BaZnP2O7 (P-1) was studied in LDA, where its volume equals 12.4 A^3/atom. Measurements on it find a volume of 13.01 Å³/atom (diffraction).
zinc-blende BeSe (F-43m) was studied in rVV10, where its cell length a equals 5.207 Å. Experiment gives it a = 5.13 Å (sphalerite).